## ZnMoN2 (P63/mmc, No. 194), +1.5% (10-10) biaxial strain, out-of-plane dimension fixed
AM05 results
energy difference ΔE with respect to the unstrained lattice: 7.891 meV atom⁻¹
half-trace of the in-plane stress tensor (compression negative): 8.818 GPa

## Ca6ZrS8 (Fm-3m, No. 225)
DD-RSH-CAM results
theoretical VBM–CBM gap: 3.85 eV

## NbNiSi (Imma, No. 74)
HSE06 results
remark: without LO-TO splitting
highest Γ-point phonon frequency: 491 cm^-1

## InAlSb2 (Pmn21, No. 31)
r²SCAN results
remark: doubtful: the result may have an error that comes from the set-up or the analysis
average distance from the Sb site to the atoms in its nearest-neighbour shell: 2.723 Å

## Hf5Pt3 (P-4m2, No. 115), using the Ti5Pt3 cell parameters
PET-MAD-S 1.6 (machine-learned potential) results
remark: without LO-TO splitting
highest Γ-point phonon frequency: 279 cm^-1

## ilmenite LiNbO3, ε_biax = +2% in the (11-20) plane
HSE06 results
unit-cell edge length c: 14.58 Å
theoretical density: 4.284 g cm⁻³
average distance from each atom to its closest neighbor: 1.923 Å
minimum first-shell distance around O: 1.867 Å
maximum first-shell bond length around oxygen: 2.354 Å
out-of-plane strain normal to (11-20): -1.158 %
experiment: unstrained LiNbO3 (R-3): a = 5.212, c = 14.356 Å (diffraction); unstrained LiNbO3 (R3c): density 4.64 g/cm³ (298 K)

## TiRu2AgAl2 (Cmmm)
r²SCAN results
formation energy from the elements: -0.52 eV/atom

## V2O5 (P-1)
r²SCAN results
volume: 13.0 A^3/atom
experiment: V2O5 (Pmmn): volume 12.80 Å³/atom (292 K, diffraction)